2H-aluminum phosphide, -1.5% biaxial strain parallel to (0001) | LDA | volume: 19.7 A^3/atom
AgSn2Se3 [C2/c] | PBEsol | volume: 23.6 A^3/atom
cubic LaC₂ (lanthanum dicarbide) [Fm-3m, cubic] | PBEsol | volume: 17.1 A^3/atom; vs observed: LaC2 (I4/mmm): volume = 16.95 Å³/atom (diffraction)
cubic Laves phase YCo₂, -1.6% biaxial strain parallel to (111) | MACE-MPA-0 (machine-learned potential) | volume: 15.2 A^3/atom; vs observed: unstrained YCo2 (Fd-3m): volume = 15.65 Å³/atom (diffraction)
rhombohedral Nb₄WSe₁₀ [R3m, rhombohedral], -1.5% biaxial strain parallel to (0001) | rVV10 | volume: 22.0 A^3/atom
monoclinic Sc₂TaC₂ [C2/c, monoclinic], -2% biaxial strain parallel to (001) | PET-MAD-S 1.6 (machine-learned potential) | volume: 14.2 A^3/atom
MgH2 [Pnma] | PBEsol | volume: 8.1 A^3/atom; vs observed: MgH2 (P42/mnm): volume = 10.27 Å³/atom (diffraction)
trigonal Mo₃Ir₂NiSi₃ [P3m1, trigonal] | BEEF-vdW | volume: 16.3 A^3/atom
monoclinic Co₃FeNi₄ [Cm, monoclinic] | PET-OMat-S (machine-learned potential) | volume: 10.9 A^3/atom
orthorhombic NbV₅C₂As₂ [Amm2, orthorhombic] | PET-OMat-S (machine-learned potential) | volume: 12.6 A^3/atom
Mg2SnSiN4 [I-4] | vdW-DF2 | volume: 12.9 A^3/atom
tetragonal LiScPdGe [P4₂22, tetragonal] | PBEsol | volume: 16.0 A^3/atom
Pd4Cd3 [R-3] | r²SCAN | volume: 16.6 A^3/atom
orthorhombic CO₂ (carbon dioxide) [Pnma, orthorhombic], under 1 GPa pressure | HSE06+D3 | volume: 13.8 A^3/atom; vs observed: CO2 (Pa-3) at ambient pressure: volume = 14.82 Å³/atom (150 K, diffraction)
tetragonal TiNiCu₂ [P4/nmm, tetragonal] | HSE06 | volume: 12.6 A^3/atom
rhombohedral BC₂V₆ [R-3, rhombohedral] | r²SCAN | volume: 11.0 A^3/atom
rhombohedral Pb₇S₃Se₃Te [R3m, rhombohedral] | r²SCAN | volume: 28.9 A^3/atom
orthorhombic Ta₄Al [Fmmm, orthorhombic] | r²SCAN | volume: 17.6 A^3/atom
In2Al2NAs3 [P3m1] | MACE-MPA-0 (machine-learned potential) | volume: 22.9 A^3/atom
YAB (YAl₃B₄O₁₂) [R32, rhombohedral], under 16 GPa pressure | PBEsol | volume: 8.4 A^3/atom; vs observed: YAl3B4O12 (R32) at ambient pressure: volume = 9.03 Å³/atom (diffraction)
tetragonal YV₂Ru₃ [P4/mmm, tetragonal], under 6 GPa pressure | PBEsol | volume: 14.6 A^3/atom
rhombohedral Al₂NP [R3m, rhombohedral], -0.8% biaxial strain parallel to (10-10) | PBEsol+D3 | volume: 14.8 A^3/atom
cubic Cs₂LiYI₆ [Fm-3m, cubic] | B1WC | volume: 41.0 A^3/atom
tetragonal MnGaGe [P4/nmm, tetragonal], +1.2% biaxial strain parallel to (001) | rSCAN (remark: doubtful) | volume: 15.4 A^3/atom